Calculated properties

Calculations on Mg1 Rh3 V2 [P4/mmm] with DFT-PBEsol (remark: without LO-TO splitting) yield a highest optical phonon frequency at Γ of 294 cm^-1.
With hybrid DFT (HSE06), we obtain for Cu1 Ti3 [Immm] (remark: doubtful: it relaxed to a cell whose proportions differ from the given one's by over 8%) a density of states N(E) averaged over approximately E_F ± 0.2 eV of 1.090 states/eV per atom and a Fermi-surface average of v_F of 2.593 10⁵ m/s.
Calculations on Ba2 K1 O5 Sb1 [Immm] (fixed KBa2BiO5 cell) with evGW@r2SCAN yield a computed E_g of 4.5 eV.
With DFT-PBEsol, we obtain for Ba1 O6 Sn1 Zr2 [Imm2] a ΔH_f of -2.9 eV/atom.
With SevenNet-l3i5 (machine-learned potential), we obtain for Li1 Mg1 [P-6m2] a ΔH_f of 0.0 eV/atom.
Calculations on ordered Mg0.75Hg0.25Se [P-43m] with PET-OMAD-S (machine-learned potential) yield an aggregate compressional wave velocity V_P of 3.713 km/s, a transverse sound velocity v_t of the polycrystalline aggregate of 1.636 km/s and a θ_D from elastic constants of 183.8 K.
With DFT-PBEsol, we obtain for Ag1 Ti1 [Pmma] (under biaxial strain of +2.4% in the (010) plane) (remark: without LO-TO splitting) a highest optical phonon frequency at Γ of 210 cm^-1.
With RPA@r2SCAN, we obtain for tin sesquiselenide [R-3m] a ΔH_f of -0.4 eV/atom.
With DFT (r2SCAN), we obtain for AlNbO4 [I41md] a V/N of 10 Å³ per atom.
With DFT-PBEsol, we obtain for F6 I1 Na1 [R-3] (remark: doubtful) a unit cell dimension a of 5.617 angstrom, a c-axis lattice parameter of 15.40 angstrom and a mean distance to the closest neighbouring atom of 2.053 angstrom.
With MACE-MPA-0 (machine-learned potential), we obtain for Ba1 Sr2 Zn1 [P4/mmm] a lowest zone-centre optic mode frequency (negative when imaginary) of 42.11 cm^-1.
Calculations on kesterite Ag2ZnSnTe4 (under biaxial strain of +2.25% in the (001) plane) with PET-OMat-S (machine-learned potential) yield a lowest zone-centre optic mode frequency (negative when imaginary) of 30.73 cm^-1.
With HISS+SOC, we obtain for In2GaAs2Sb [P-3m1] (+2.25% shear strain between [0001] and [1-100]) a computed E_g of 0.0 eV.
Calculations on Au1 Pt1 Sr1 Zn1 [R3m] with MACE-MPA-0 (machine-learned potential) yield an elastic constant C44 of 21.21 GPa, a Hill-averaged Poisson ratio of 0.314, an aggregate compressional wave velocity V_P of 3.159 km/s, a transverse sound velocity v_t of the polycrystalline aggregate of 1.646 km/s and a θ_D from elastic constants of 192.4 K.
With HSE06+D3(BJ), we obtain for S2 Se4 Si1 Sn2 [P3m1] (fixed Sn2GeS2Se4 cell) a computed E_g of 1.0 eV.
Calculations on Mg1 Pd3 [I4/mmm] with hybrid DFT (HSE06) yield a computed E_g of 0.0 eV.
With DFT-PBEsol, we obtain for As1 Si1 V6 [Pm-3] a ΔH_f of -0.5 eV/atom.
With DFT-PBEsol, we obtain for C1 N3 Ta2 V2 [P3m1] a computed E_g of 0.0 eV.
Calculations on ordered TiW0.5Mo0.5SSe3 [Pmm2] (under biaxial strain of -1% in the (010) plane) with rVV10 yield a lowest zone-centre optic mode frequency (negative when imaginary) of 20.07 cm^-1.
Calculations on Au1 Ba1 Ge1 Sr1 [R3m] with DFT (r2SCAN) yield an ab-plane electron-phonon resistivity at 300 K of 59.72 μΩ·cm, a phonon-limited electrical resistivity ρ_c at 300 K of 379.4 μΩ·cm, a total EPC strength λ of 0.380 and a 300 K electron mean free path of 4.451 nm.
With MACE-MPA-0 (machine-learned potential), we obtain for Fe2 Mg2 Y1 [I4/mmm] (remark: without LO-TO splitting) a highest optical phonon frequency at Γ of 285 cm^-1.
With DFT-PBEsol, we obtain for Ag2 Au1 Cl6 Rb3 [C2/m] (remark: doubtful) a hole conductivity effective mass (directional harmonic mean) of 3.110 m₀.
Calculations on Bi1 Cu2 Li1 S4 [I-42m] (under biaxial strain of -0.75% in the (001) plane) with hybrid DFT (HSE06) (remark: doubtful) yield a computed E_g of 0.3 eV.
Calculations on SrSn3Se4 [Pm-3m] with DFT (LDA) yield a computed E_g of 0.0 eV.
Calculations on Ca3 Pd2 [Immm] (fixed Ca3Ag2 cell) with hybrid DFT (HSE06) yield a density of states N(E) averaged over approximately E_F ± 0.2 eV of 0.492 states/eV per atom.
Calculations on Cr2 Mo1 Rh9 [P-3m1] with optB88-vdW (remark: doubtful: it includes the strain energy of another functional's geometry) yield a ΔH_f of -0.1 eV/atom.
With DFT-PBEsol, we obtain for NaSr2LaTe4 [P2/m] a lowest zone-centre optic mode frequency (negative when imaginary) of 44.46 cm^-1.
With DFT (r2SCAN), we obtain for Be3 Te5 Zn2 [R3m] a static relative permittivity of 9.
Calculations on PbAu2ZnGa [P3m1] with DFT (r2SCAN) (remark: doubtful: it relaxed to a cell whose proportions differ from the given one's by over 8%) yield a lowest zone-centre optic mode frequency (negative when imaginary) of 41.79 cm^-1.
With PET-OMat-S (machine-learned potential), we obtain for Al6 As5 Ga1 P2 [R3m] a ΔH_f of -0.5 eV/atom.
With PET-MAD-S 1.6+D3(BJ) (machine-learned potential), we obtain for Br1 Ca1 P1 S2 [C2/m] a lowest zone-centre optic mode frequency (negative when imaginary) of -109.3 cm^-1.
Calculations on Na2WO4 [I-42m] with DFT (r2SCAN) yield a V/N of 19 Å³ per atom. In experiments on Na2WO4 (Fd-3m), the volume is 13.59 Å³/atom (298 K, diffraction).